Computed values

- orthorhombic TaNb₂C₃ in #71, -2.25% uniaxial deformation along [001]: PBEsol D(E) averaged from about 0.2 eV below to about 0.2 eV above E_F 0.330 states/eV per atom, strain energy per atom 9.245 meV atom⁻¹, uniaxial stress (tension positive) -12.07 GPa
- ZrNbSi4 in Amm2: PBEsol D(E) averaged from about 0.2 eV below to about 0.2 eV above E_F 0.448 states/eV per atom
- Co2PtPd in Pmmm: LAK D(E) averaged from about 0.2 eV below to about 0.2 eV above E_F 0.703 states/eV per atom, mean Fermi speed 4.205 10⁵ m/s, spin polarization P close to the Fermi level -62.46 %, maximum local spin moment 2.198 μB
- In in I4/mmm: revPBE D(E) averaged from about 0.2 eV below to about 0.2 eV above E_F 0.475 states/eV per atom, mean Fermi speed 14.16 10⁵ m/s
- rhombohedral Y₂Ru₃Ni in #166, under biaxial strain of +3% in the (112̄0) plane, other dimensions fixed: RPBE D(E) averaged from about 0.2 eV below to about 0.2 eV above E_F 0.801 states/eV per atom
- tetragonal SrAl₄ in #139: AM05 D(E) averaged from about 0.2 eV below to about 0.2 eV above E_F 0.258 states/eV per atom
- orthorhombic ZrMoP₂ in #44, +1.5% uniaxial deformation along [001]: PBE+rVV10L D(E) averaged from about 0.2 eV below to about 0.2 eV above E_F 0.298 states/eV per atom, strain energy per atom 1.995 meV atom⁻¹, uniaxial stress (tension positive) 2.616 GPa
- NiAs-type nickel bismuthide, -2% uniaxial deformation along [0001]: optB88-vdW D(E) averaged from about 0.2 eV below to about 0.2 eV above E_F 0.666 states/eV per atom, mean Fermi speed 6.127 10⁵ m/s, strain energy per atom 1.815 meV atom⁻¹, uniaxial stress (tension positive) -1.573 GPa
- cubic Fe₃Sn in #221: LDA (VWN) D(E) averaged from about 0.2 eV below to about 0.2 eV above E_F 0.907 states/eV per atom, mean Fermi speed 2.168 10⁵ m/s, spin polarization P close to the Fermi level -68.13 %, maximum local spin moment 2.153 μB [measured: Fe3Sn (P63/mmc): ordered moment 2.2 μB (for Fe, saturation magnetisation)]
- MoReS₄, sheet, uniaxial Δa/a_0 = +0.5%, with a the shortest lattice vector: LDA D(E) averaged from about 0.2 eV below to about 0.2 eV above E_F 0.514 states/eV per atom
- MgSiAs2 in R-3m, +2% biaxial strain in the (0001) plane: WC D(E) averaged from about 0.2 eV below to about 0.2 eV above E_F 0.469 states/eV per atom, mean Fermi speed 5.882 10⁵ m/s
- LiMg2Sn in Cm, +3% shear strain between [100] and [010]: LDA D(E) averaged from about 0.2 eV below to about 0.2 eV above E_F 0.332 states/eV per atom, mean Fermi speed 8.922 10⁵ m/s, strain energy per atom 1.050 meV atom⁻¹, shear stress τ 0.543 GPa